ZrVF6 (I4/mmm) | DFT-HSE06 | calculated max. energy gap near E_F 3.183 eV | calculated energy gap between occupied and unoccupied states 3.183 eV | max. atomic spin moment m_s 2.253 Bohr magnetons
ordered Sn0.5Ge0.5Se (Pmc2_1), neutral germanium-on-tin antisite, 32-atom simulation cell | optB88-vdW | calculated max. energy gap near E_F 0.824 eV | calculated energy gap between occupied and unoccupied states 0.824 eV
ScAlGa2N4 (R3m), neutral Al-on-Ga antisite (site 1 of 2), under +0.8% of biaxial strain in the (0001) plane, 32-atom cell | DFT-PBE | calculated max. energy gap near E_F 1.247 eV | calculated energy gap between occupied and unoccupied states 1.247 eV
MgScAlO4 (R3m), neutral vacant aluminum site, 28-atom simulation cell | WC | calculated max. energy gap near E_F 3.799 eV | calculated energy gap between occupied and unoccupied states 0.000 eV
HfSnGe2O8 (I-4), aluminum at the germanium position (site 1 of 2), substituted fraction x = 1/8 | DFT-r2SCAN | calculated max. energy gap near E_F 2.699 eV | calculated energy gap between occupied and unoccupied states 0.000 eV
B1 AlN, tin at the aluminum position, substituted fraction x = 1/16 | DFT-HSE06 (remark: doubtful: the moment doesn't fit the electron count, so bands are partly filled on this k-mesh) | calculated max. energy gap near E_F 3.156 eV | calculated energy gap between occupied and unoccupied states 0.000 eV | total spin magnetic moment of the cell 0.750 Bohr magnetons | max. atomic spin moment m_s 0.324 Bohr magnetons [lab value: AlN (phase not stated): band gap = 6.09 eV (10 K, strain-free)]
2H-ScCuO2 (P63/mmc) | DFT-PBEsol | calculated max. energy gap near E_F 2.328 eV | calculated energy gap between occupied and unoccupied states 2.328 eV [lab value: ScCuO2 (phase not stated): optical gap = 3.3 eV]
Ca2AsCl (P3m1) | HSE06@PBE | calculated max. energy gap near E_F 2.385 eV | calculated energy gap between occupied and unoccupied states 2.385 eV
K2PtF6 (P-3m1), cesium at the potassium position, substituted fraction x = 1/12 | HSE03 | calculated max. energy gap near E_F 4.376 eV | calculated energy gap between occupied and unoccupied states 4.376 eV
LaSi2TaO8 (I-4m2), Ge substituting for Si (site 2 of 2), 1 in 6 | HSE06@PBE | calculated max. energy gap near E_F 4.745 eV | calculated energy gap between occupied and unoccupied states 4.745 eV
SiO2 (P1), neutral lithium interstitial defect, 24-atom simulation cell | LAK | calculated max. energy gap near E_F 5.790 eV | calculated energy gap between occupied and unoccupied states 0.000 eV [lab value: undoped SiO2 (phase not stated): band gap = 8.95 eV]
ScBiAl2O6 (R3), neutral vacant aluminum site (site 2 of 2), 40-atom simulation cell | LAK | calculated max. energy gap near E_F 3.893 eV | calculated energy gap between occupied and unoccupied states 0.000 eV
In4Al2As5Sb (Cm) | DFT-r2SCAN | calculated max. energy gap near E_F 0.589 eV | calculated energy gap between occupied and unoccupied states 0.589 eV
B1 LiF, hydrogen at the fluorine position, substituted fraction x = 1/27 | HSE06@PBE | calculated max. energy gap near E_F 8.735 eV | calculated energy gap between occupied and unoccupied states 8.735 eV [lab value: undoped LiF (Fm-3m): band gap = 13.6 eV (direct)]
InAl2Sb3 (P3m1) | DFT-PBE | calculated max. energy gap near E_F 0.438 eV | calculated energy gap between occupied and unoccupied states 0.438 eV
rhombohedral GeTe, antimony at the tellurium position, substituted fraction x = 1/16 | DFT-r2SCAN (remark: doubtful) | calculated max. energy gap near E_F 0.558 eV [lab value: undoped GeTe (R3m): optical gap = 0.5 eV]
4H-ZnS, neutral vacant sulfur site (site 2 of 2), biaxially strained by +1.6% in the (0001) plane, cell of 32 atoms | DFT-PBEsol | calculated max. energy gap near E_F 1.528 eV | calculated energy gap between occupied and unoccupied states 1.528 eV [lab value: undoped ZnS (4H, P63mc): band gap = 3.85 eV]
delafossite CuInO2 | DFT-PBE | calculated max. energy gap near E_F 0.437 eV | calculated energy gap between occupied and unoccupied states 0.437 eV
Ge3SSeTe (P3m1), bismuth at the germanium position (next to 3 S), substituted fraction x = 1/12 | DFT (LDA) | calculated max. energy gap near E_F 0.269 eV | calculated energy gap between occupied and unoccupied states 0.000 eV
YScInN3 (P3m1) | r2SCAN+rVV10 | calculated max. energy gap near E_F 1.310 eV | calculated energy gap between occupied and unoccupied states 1.310 eV
ordered In0.5Ga0.5O, cadmium at the indium position in a sheet, with 11.1% cadmium | DFT-HSE06 (remark: doubtful: differences from other cells or methods may come from unequal k-meshes, smearings or other settings) | calculated max. energy gap near E_F 0.974 eV | total spin magnetic moment of the cell 1 Bohr magnetons | max. atomic spin moment m_s 0.132 Bohr magnetons
ordered Sn0.5Ge0.25Si0.25O2 (Cmm2), neutral vacant oxygen site (site 2 of 4), 24-atom simulation cell | HSE06@PBE | calculated max. energy gap near E_F 3.080 eV | calculated energy gap between occupied and unoccupied states 3.080 eV
anatase-type SnO2 (I41/amd) | DFT-HSE06 | calculated max. energy gap near E_F 3.388 eV | calculated energy gap between occupied and unoccupied states 3.388 eV [lab value: SnO2 (P42/mnm): band gap = 3.6 eV (bulk)]
LiInBr2I2 (P2/m), Sn substituting for In, 1 in 4 | PBE+D3(BJ) | calculated max. energy gap near E_F 1.347 eV | calculated energy gap between occupied and unoccupied states 0.000 eV
hieratite (K2SiF6) | HSEsol | calculated max. energy gap near E_F 9.735 eV | calculated energy gap between occupied and unoccupied states 9.735 eV [lab value: optical gap = 9.6 eV (powder, 7.3 K, exciton peak in synchrotron VUV luminescence excitation spectrum)]
InGaSe2 (P-6m2) | DFT-HSE06 | calculated max. energy gap near E_F 1.402 eV | calculated energy gap between occupied and unoccupied states 1.402 eV
InAl3O6 (R3), Cd substituting for Al (site 2 of 3), 1 in 12 | DFT (LDA) (remark: doubtful: a missing or small moment may come from starting with too little spin, or none) | calculated max. energy gap near E_F 3.272 eV
ordered Sn0.5Ge0.5S0.5Te0.5 (R3m) | DFT-PBE | calculated max. energy gap near E_F 0.468 eV | calculated energy gap between occupied and unoccupied states 0.468 eV
ordered Hf0.5Ti0.5S2 (Pc), chlorine at the sulfur position (site 4 of 4), substituted fraction x = 1/16 | LAK | calculated max. energy gap near E_F 0.588 eV | calculated energy gap between occupied and unoccupied states 0.191 eV
ordered CuGaS0.5Se1.5 (C2), neutral vacant sulfur site, 32-atom simulation cell | DFT-HSE06 | calculated max. energy gap near E_F 1.514 eV | calculated energy gap between occupied and unoccupied states 1.514 eV [lab value: undoped CuGaS0.5Se1.5 (alloy, I-42d): band gap = 1.87 eV (experimental value quoted from Samanta)]
Ba2AlTaO6 (P4/mmm), Ge substituting for Al, 1 in 4 | DFT-PBEsol | calculated max. energy gap near E_F 1.339 eV | calculated energy gap between occupied and unoccupied states 0.000 eV
CdZnSeTe (R3m), Ga substituting for Zn, 1 in 7 | DFT-PBEsol | calculated max. energy gap near E_F 0.603 eV | calculated energy gap between occupied and unoccupied states 0.000 eV